DFT results

| crystal | space group | case | theory | remark | result | experiment |
|---|---|---|---|---|---|---|
| HgNiCl4 | - | nanosheet | DFT (PBE) | - | largest local magnetic moment (spin contribution) 1.468 Bohr magnetons | - |
| BaCo4As6 | C2/c | - | DFT (PBE) | - | largest local magnetic moment (spin contribution) 0.000 Bohr magnetons | - |
| Ni2V3SbO8 | C2 | - | r2SCAN meta-GGA | - | largest local magnetic moment (spin contribution) 1.800 Bohr magnetons | - |
| CrAlO2Cl2 | Pmm2 | +3% uniaxial strain parallel to [010] | LDA+U | - | largest local magnetic moment (spin contribution) 2.894 Bohr magnetons; energy difference ΔE with respect to the unstrained lattice 9.011 meV per atom; uniaxial stress σ (positive in tension) 6.386 GPa | - |
| Ni2Si2O7 | C2/m | - | r2SCAN meta-GGA | - | largest local magnetic moment (spin contribution) 1.190 Bohr magnetons | - |
| PrBiSe2Cl2 | P4mm | - | LDA (VWN) | - | largest local magnetic moment (spin contribution) 1.997 Bohr magnetons | - |
| Gd6Rh4Te15 | C2/m | - | PBE+U | - | largest local magnetic moment (spin contribution) 6.910 Bohr magnetons | - |
| KCo3Al8O17 | R3m | - | PBE+U | - | largest local magnetic moment (spin contribution) 0.000 Bohr magnetons | - |
| EuPb3 | P4/mmm | - | optB88-vdW+U | - | largest local magnetic moment (spin contribution) 6.746 Bohr magnetons | - |
| chromite (FeCr2O4) | - | +2% (001) biaxial strain | AM05 | - | largest local magnetic moment (spin contribution) 3.350 Bohr magnetons | - |
| Ca2CoCrO5 | Cc | - | PBE+U | - | largest local magnetic moment (spin contribution) 2.940 Bohr magnetons | - |
| Cu2CoInF7 | Imma | - | PBE+U | - | largest local magnetic moment (spin contribution) 2.800 Bohr magnetons | - |
| Na2BaFe4F12 | Cm | - | PBE+U | - | largest local magnetic moment (spin contribution) 3.780 Bohr magnetons | - |
| KTiHf2O6 | C2/m | - | DFT (PBE) | - | largest local magnetic moment (spin contribution) 0.617 Bohr magnetons | - |
| cubic rubidium nickel trifluoride | Pm-3m | - | r2SCAN meta-GGA | - | largest local magnetic moment (spin contribution) 1.714 Bohr magnetons | - |
| Li2CoF5 | C2/c | - | r2SCAN meta-GGA | - | largest local magnetic moment (spin contribution) 3.230 Bohr magnetons | - |
| MnPtCo6 | P4/mmm | [001]–[100] shear strain: +3.38% | DFT (PBEsol) | not the ground state | largest local magnetic moment (spin contribution) 2.341 Bohr magnetons; τ_shear 4.791 GPa | - |
| iron orthotantalate | Cmm2 | - | LDA+U | not the ground state | largest local magnetic moment (spin contribution) 4.146 Bohr magnetons | FeTaO4 (P42/mnm): ordered moment 2.96 μB (for Fe, 77 K) |
| Cs2AgCrCl6 | P-3m1 | +2% uniaxial strain along [11-20] | DFT (PBE) | - | largest local magnetic moment (spin contribution) 2.867 Bohr magnetons; energy difference ΔE with respect to the unstrained lattice 0.469 meV per atom; uniaxial stress σ (positive in tension) 0.310 GPa | - |
| SrCo2Si2O7 | Pmn21 | - | PBE+U | - | largest local magnetic moment (spin contribution) 2.690 Bohr magnetons | - |
| TiVO3 | R-3 | +1% (11-20) biaxial strain | DFT (PBE) | - | largest local magnetic moment (spin contribution) 1.579 Bohr magnetons; energy difference ΔE with respect to the unstrained lattice 1.766 meV per atom; average in-plane stress (tensile positive) 2.821 GPa | - |
| copper dichloride | - | nanosheet, both in-plane lattice constants changed by +2% | r2SCAN meta-GGA | - | largest local magnetic moment (spin contribution) 0.557 Bohr magnetons | - |
| O3-type sodium thiochromite | R-3m | -3% (0001) biaxial strain | B3LYP | - | largest local magnetic moment (spin contribution) 2.995 Bohr magnetons | unstrained NaCrS2 (O3-type layered, rhombohedral, R-3m): ordered moment 3 μB (for Cr, quoted experimental value) |
| CrFeO3 | R32 | +2.25% biaxial strain in the (11-20) plane | DFT (PBE) | - | largest local magnetic moment (spin contribution) 3.482 Bohr magnetons; energy difference ΔE with respect to the unstrained lattice 9.297 meV per atom; average in-plane stress (tensile positive) 6.668 GPa | - |